Simulation summary

1. Zn₁₆Hf₇RuO₃₂ (C2/m): r2SCANh atomic volume 12.5 A^3/atom
2. α-GeTe (R3m): r2SCANh atomic volume 28.1 A^3/atom; vs lab value: GeTe (Fm-3m): volume 26.81 Å³/atom (diffraction)
3. GdO(NO₃) (Aem2): DFT-r2SCAN atomic volume 12.8 A^3/atom
4. YIrZn₂ (Cmcm): DFT-r2SCAN atomic volume 17.9 A^3/atom
5. LaThSb₂Te₂ (P4/nmm): r2SCAN+rVV10 atomic volume 30.5 A^3/atom
6. NiIn₈As₇S₃₂ (C2): r2SCANh atomic volume 26.0 A^3/atom
7. Mg16ZrTi7O32 (C2): r2SCANh atomic volume 10.8 A^3/atom
8. Ca₇Mg₂₄NiO₃₂ (Fmmm): r2SCAN0 atomic volume 10.1 A^3/atom
9. Ag₂BeGeSe₄ (I4̄): r2SCAN+rVV10 atomic volume 22.7 A^3/atom
10. Ag₂MgSnSe₄ (I4̄): DFT-r2SCAN atomic volume 27.4 A^3/atom
11. Rb₄OI₂ (I4/mmm): r2SCAN+rVV10 atomic volume 38.9 A^3/atom
12. HfTi₂Tc (Immm): DFT-r2SCAN atomic volume 17.4 A^3/atom
13. Ca₂₃CuF₄₈ (Cmmm): DFT-HSE06 atomic volume 13.6 A^3/atom
14. CsLaCdS₃ (Cmcm): r2SCAN+rVV10 atomic volume 30.5 A^3/atom
15. Ag2MgSiTe4 (I-4): DFT-r2SCAN atomic volume 31.3 A^3/atom
16. Th₃Sn₂N₂ (C2/m): DFT-r2SCAN atomic volume 25.0 A^3/atom